Task: estimate the r2SCAN and r2SCAN+rVV10 result for AlSe (P63/mmc).
Answer: clamped-ion dielectric permittivity ε(∞) 5.90, ionic dielectric constant 1.73, RI 2.43, birefringence 0.319, sub-bandgap reflectance 0.174 and clamped-ion polarisability 7.41 Å³ per formula unit

Q: What does r2SCAN+U and HSE06 give for sodium cobalt phosphate (P2_1/c, No. 14)?
A: The clamped-ion dielectric permittivity ε(∞) is 2.43, the ionic dielectric constant is 2.76, the RI is 1.56, the birefringence is 0.015, the sub-bandgap reflectance is 0.048 and the clamped-ion polarisability is 7.46 Å³ per formula unit.

Q: What does HSE06 give for BaCaCuO3 (C2/m, No. 12)?
A: The clamped-ion dielectric permittivity ε(∞) is 4.42, the RI is 2.10, the birefringence is 0.309, the sub-bandgap reflectance is 0.126 and the clamped-ion polarisability is 11.1 Å³ per formula unit.

Q: What does r2SCAN give for Pr3NbO7 (Cmcm) (remark: has imaginary modes)?
A: The clamped-ion dielectric permittivity ε(∞) is 4.67, the RI is 2.16, the birefringence is 0.019, the sub-bandgap reflectance is 0.135, the clamped-ion polarisability is 21.2 Å³ per formula unit and the highest polar LO phonon frequency is 687 cm-1.

Task: estimate the r2SCAN result for NaTbGeO4 (Pnma).
Answer: clamped-ion dielectric permittivity ε(∞) 3.09, ionic dielectric constant 5.36, RI 1.76, birefringence 0.048, sub-bandgap reflectance 0.076 and clamped-ion polarisability 9.59 Å³ per formula unit

Q: What does r2SCAN give for MgCd7O8 (P3m1)?
A: The clamped-ion dielectric permittivity ε(∞) is 5.64, the ionic dielectric constant is 4.86, the RI is 2.38, the birefringence is 0.060, the sub-bandgap reflectance is 0.166 and the clamped-ion polarisability is 36.3 Å³ per formula unit.

Q: What does r2SCAN give for triclinic La2W2O9?
A: The clamped-ion dielectric permittivity ε(∞) is 4.54, the ionic dielectric constant is 19.9, the RI is 2.13, the birefringence is 0.174, the sub-bandgap reflectance is 0.131 and the clamped-ion polarisability is 22.7 Å³ per formula unit.

Task: estimate the r2SCAN+U and PBEsol+U result for Sr3ZnCoO6 (C2/c, No. 15).
Answer: clamped-ion dielectric permittivity ε(∞) 5.39, ionic dielectric constant 8.84, RI 2.32, birefringence 0.234, sub-bandgap reflectance 0.158 and clamped-ion polarisability 20.1 Å³ per formula unit

Task: estimate the HSE06 result for K2PtC2 (P-3m1, No. 164).
Answer: clamped-ion dielectric permittivity ε(∞) 5.50, RI 2.34, birefringence 1.420, sub-bandgap reflectance 0.162 and clamped-ion polarisability 17.0 Å³ per formula unit

Task: estimate the r2SCAN result for layered antiperovskite Na4OI2.
Answer: clamped-ion dielectric permittivity ε(∞) 3.21, ionic dielectric constant 3.88, RI 1.79, birefringence 0.001, sub-bandgap reflectance 0.080 and clamped-ion polarisability 17.4 Å³ per formula unit

Task: estimate the r2SCAN+U result for 2H-BaNiO3 (P63/mmc).
Answer: clamped-ion dielectric permittivity ε(∞) 5.50, RI 2.34, birefringence 0.682, sub-bandgap reflectance 0.162, clamped-ion polarisability 9.46 Å³ per formula unit and highest polar LO phonon frequency 668 cm-1

Task: estimate the HSE06 result for strontium hydroxide bromide (C2/m, No. 12).
Answer: clamped-ion dielectric permittivity ε(∞) 2.75, RI 1.66, birefringence 0.017, sub-bandgap reflectance 0.061 and clamped-ion polarisability 7.31 Å³ per formula unit

Task: estimate the r2SCAN and r2SCAN+rVV10 result for K2MgCl4 (I4/mmm, No. 139).
Answer: clamped-ion dielectric permittivity ε(∞) 2.47, ionic dielectric constant 5.65, RI 1.57, birefringence 0.008, sub-bandgap reflectance 0.050 and clamped-ion polarisability 14.6 Å³ per formula unit

Task: estimate the HSE06 result for Sc2SeS2 (Immm, No. 71).
Answer: clamped-ion dielectric permittivity ε(∞) 6.88, RI 2.62, birefringence 0.190, sub-bandgap reflectance 0.201 and clamped-ion polarisability 18.0 Å³ per formula unit

Task: estimate the HSE06 result for CoSb2O4 (P4_2/m, No. 84).
Answer: clamped-ion dielectric permittivity ε(∞) 4.42, RI 2.10, birefringence 0.068, sub-bandgap reflectance 0.126 and clamped-ion polarisability 13.8 Å³ per formula unit

Q: What does r2SCAN and r2SCAN+rVV10 give for Cd2SeS (I-42d, No. 122)?
A: The clamped-ion dielectric permittivity ε(∞) is 6.00, the ionic dielectric constant is 3.43, the RI is 2.45, the birefringence is 0.004, the sub-bandgap reflectance is 0.176 and the clamped-ion polarisability is 15.9 Å³ per formula unit.
In experiments on Cd2SeS (alloy, P63mc), the refractive index is 2.35 (film, transmission).